How well do first-principles methods describe K3TaS4 (Pnma)?

Volume: expt.: 29.71 Å³/atom (293 K, diffraction) | calculated: r2SCAN+rVV10 28.65 Å³/atom; r2SCANh 29.57 Å³/atom